Simulation summary

Compound, Space group, System, Theory, Remark, Result, observed
SnGeO4, P21/c, +1% biaxial strain in the (001) plane, vdW-DF2, -, "energy relative to the unstrained cell 1.495 meV/atom; mean in-plane stress, positive in tension 2.064 GPa", -
Ta2CTe2, -, sheet, PBE, -, density of states within about 0.2 eV of the Fermi level 0.201 states/eV per atom; mean in-plane Young's modulus of the sheet 192.0 N/m, -
tetragonal Ba2Mn2Sb3Bi, I4mm, +3% biaxial strain in the (001) plane, PBE, -, strain normal to the (001) plane -2.677 %, -
VNbCN, P4/mmm, "+2.4% biaxial strain in the (001) plane, other dimensions held", PBEsol, -, mean distance to the nearest neighbour 2.161 Å; shortest distance from V to its first shell of neighbours 2.161 Å; longest distance from V to its first shell of neighbours 2.177 Å, -
hexagonal Pd4GeTi, P-6m2, at 3 GPa, MACE-MPA-0 (machine-learned potential), -, volume 15 Å³/atom, -
monoclinic CuGaAsCl, Cc, +0.75% uniaxial strain along [010], PBE, -, "energy relative to the unstrained cell 0.234 meV/atom; uniaxial stress, positive in tension 0.440 GPa", -
Ga3N2Sb, P3m1, -, MACE-MPA-0 (machine-learned potential), -, formation energy -0.2 eV/atom, -
monoclinic Hg4SSeTe2, Pm, on the lattice of Cd4SSeTe2, PBE, -, computed band gap 0.0 eV, -
tetragonal scandium arsenate, I41/a, -, MACE-MPA-0 (machine-learned potential), -, volume 11 Å³/atom, -
rhombohedral RuRh, R-3m, -1.5% biaxial strain in the (11-20) plane, PBE, "doubtful: the average over energy may be far from the value at the Fermi level itself, and can even change the other way", density of states within about 0.2 eV of the Fermi level 1.047 states/eV per atom, -
cubic RuGa, Pm-3m, on the lattice of RuSi, PBEsol, -, elastic Debye temperature 501.2 K, -
orthorhombic MnPtNi2, Pmm2, "+2% biaxial strain in the (001) plane, other dimensions held", PBEsol, -, net magnetic moment 1.3 μB/atom, -
hexagonal ordered HgS0.5Se0.5, P63mc, -, PBE, -, formation energy -0.2 eV/atom, -
tetragonal Cs2RbI3, I4/mmm, +3% uniaxial strain along [001], PBEsol, without LO-TO splitting, highest zone-center phonon frequency 71 cm-1, -
hexagonal thallium(I) iodide, P63/mmc, -, PET-OMAD-S (machine-learned potential), doubtful: it includes the strain energy of another functional's geometry, energy relative to the Cmcm structure 65.29 meV/atom, -
CsBiZr2O6, P4/mmm, -, PBE, -, volume 15 Å³/atom, -
trigonal titanium(IV) sulfide, P-3m1, -, PBE+D3(BJ), -, bulk modulus 46 GPa, bulk modulus 45.9 GPa (by x-ray diffraction under pressure)
orthorhombic Ag3CuAu2Sn2, Amm2, -, PBEsol, -, density 11.98 g/cm³; mean distance to the nearest neighbour 2.838 Å; lattice constant a 4.720 Å; lattice constant b 5.840 Å; lattice constant c 10.24 Å; mean distance from the Au site to its 12 nearest neighbours 2.925 Å, -
monoclinic ordered ZnS0.75Se0.25, Pm, +1.5% uniaxial strain along [001], r²SCAN, -, mean electron effective mass 0.18 m_e, -
trigonal NiAgIn, P3m1, -, LDA, -, formation energy 0.0 eV/atom, -
trigonal AuCuPdSn, P3m1, -, PBEsol, -, density of states within about 0.2 eV of the Fermi level 0.436 states/eV per atom; mean Fermi velocity 7.152 10⁵ m/s, -
monoclinic Au2Al2Se3Te, C2, -, BLYP+U, -, mean electron effective mass 0.11 m_e, -
Al2ZrO5, Cmcm, +1% biaxial strain in the (001) plane, r²SCAN, -, mean electron effective mass 1.45 m_e, -
monoclinic ordered AlAs0.875Sb0.125, Pm, -, TPSS, -, computed band gap 1.4 eV, -
tetragonal Ti2AuCuSi4, P-4m2, at 10 GPa, MACE-MPA-0 (machine-learned potential), -, volume 14 Å³/atom, -
trigonal InAlPSb, P3m1, -, LAK, -, computed smallest direct gap 0.590 eV, -
monoclinic ordered W0.5Mo0.5N, C2/c, -, PBE, "doubtful: the cells may differ in a second way, such as a distortion that only some of them made, so their differences needn't come from the stated change", volume 10 Å³/atom, -
Zn4Se3Te, -, sheet, HSE06, -, computed band gap 2.7 eV, -
trigonal NbTa2, P-3m1, on the lattice of NbMo2, PBEsol, -, mean distance to the nearest neighbour 2.693 Å; mean distance from the Ta site to its 12 nearest neighbours 2.870 Å, -
dolomite-type MgB2SnO6, -, -, SevenNet-l3i5 (machine-learned potential), -, volume 10 Å³/atom, volume 9.55 Å³/atom (diffraction)
monoclinic Ti3VO8, Cm, -1% biaxial strain in the (001) plane, PET-OMat-S (machine-learned potential), -, "energy relative to the unstrained cell 2.368 meV/atom; mean in-plane stress, positive in tension -2.797 GPa", -
monoclinic GaAl2As3, Cm, Cm order with 39% unlike pairs, r2SCAN+D3(BJ), doubtful: it includes the strain energy of another functional's geometry, formation energy -0.5 eV/atom, -